First-principles data

Q: What does DFT-PBEsol give for BaBi2S4 in Cmcm (fixed SrBi2S4 cell)?
A: The median optical excitation energy is 3.415 eV.

Q: What does DFT-PBEsol give for Nb2Ni in P4/nmm (fixed Nb2Pd cell)?
A: The D(E) averaged from about 0.2 eV below to about 0.2 eV above EF is 1.037 states/eV per atom.

Task: estimate the PET-OMAD-S (machine-learned potential) result for Pd2Te3 in R-3.
Answer: average volume per atom 23.5 Å^3/atom

Task: estimate the AM05 result for D022 VPd3.
Answer: magnetization M 0.04 μB/atom

Q: What does vdW-DF2 give for Re13Fe3 in Amm2 (fixed Mn13Fe3 cell)?
A: The D(E) averaged from about 0.4 eV below to about 0.4 eV above EF is 0.737 states/eV per atom.

Task: estimate the DFT (LDA) result for MnPt6Zn in P4/mmm.
Answer: D(E) averaged from about 0.2 eV below to about 0.2 eV above EF 0.824 states/eV per atom, electron spin polarization in an energy window around EF 18.79 % and largest local spin magnetic moment μ_spin 3.501 Bohr magnetons

Task: estimate the DFT-PBEsol result for Sc2IrCo in P4/mmm (ordered, space group P4/mmm, 67% unlike pairs).
Answer: magnetization M 0.06 μB/atom

Q: What does PET-OMat-S (machine-learned potential) give for CdSnSTe in Cm?
A: The average volume per atom is 27.9 Å^3/atom.

Task: estimate the DFT (LDA) result for Co2PtNi in Pmmm.
Answer: element-resolved orbital moment for the most magnetic element 0.069 Bohr magnetons, ν_VRH 0.291, vL (polycrystal) 5.722 km/s, speed of sound (shear waves, polycrystal) 3.105 km/s and Debye temperature from elastic constants 458.4 K

Task: estimate the HSE06+D3 result for HRhS2 in Pmn21 (+0.8% equibiaxial strain in (010)).
Answer: unit-cell edge length a 3.552 angstrom, unit-cell edge length b 7.731 angstrom, lattice parameter c 4.628 angstrom, crystallographic density Dx 4.391 g/cm³, average distance from each atom to its closest neighbor 1.848 angstrom and shortest center-to-vertex distance in the Rh coordination polyhedron 2.354 angstrom

Q: What does LAK give for CdSnO3 in R-3c?
A: The reciprocal of the direction-averaged inverse hole effective mass is 2.167 m_0 and the median optical excitation energy is 9.165 eV.

Task: estimate the PBEsol+D3(BJ) result for B6As in R-3m (+2.25% shear strain between [0001] and [11-20]).
Answer: calculated Eg^dir 2.456 eV
In the lab, B6As (R-3m) shows a smallest direct gap of 3.46 eV (film, room-temperature spectroscopic ellipsometry).